Calculated properties

BaSnGe$_{3}$O$_{9}$ (P$\bar{6}$c2, #188); r2SCANh (remark: without LO-TO splitting); highest-frequency Γ mode without LO–TO splitting 935 1/cm [observed: highest zone-centre phonon 904 cm⁻¹ (powder, Raman)]
In4Sb2S9 (P-3c1); DFT (r2SCAN); formation enthalpy -0.54 eV/atom
Ca$_{4}$Al$_{2}$Si$_{2}$O$_{11}$ (Cc, #9); DFT (r2SCAN); formation enthalpy -3.29 eV/atom
Mg$_{14}$CdZnO$_{16}$ (P4/mmm, #123); DFT (r2SCAN); maximum directional lattice thermal conductivity at 300 K from the Boltzmann transport equation with r2SCAN 15.98 W/(m K)
Ca$_{3}$GeN$_{3}$ (R$\bar{3}$, #148); DFT (r2SCAN); modulus of elasticity in shear 56 GPa; Young's modulus of elasticity 137 GPa
bcc antimony; r2SCAN+rVV10, from the optical spectrum; ω$_{p}$,intra 11.67 eV
Hf$_{2}$NiN (Cmcm, #63); DFT (r2SCAN); formation enthalpy -1.12 eV/atom
YPt$_{2}$Zn$_{4}$(112) slab (I4/mmm, #139); DFT (r2SCAN); workfunction 3.81 eV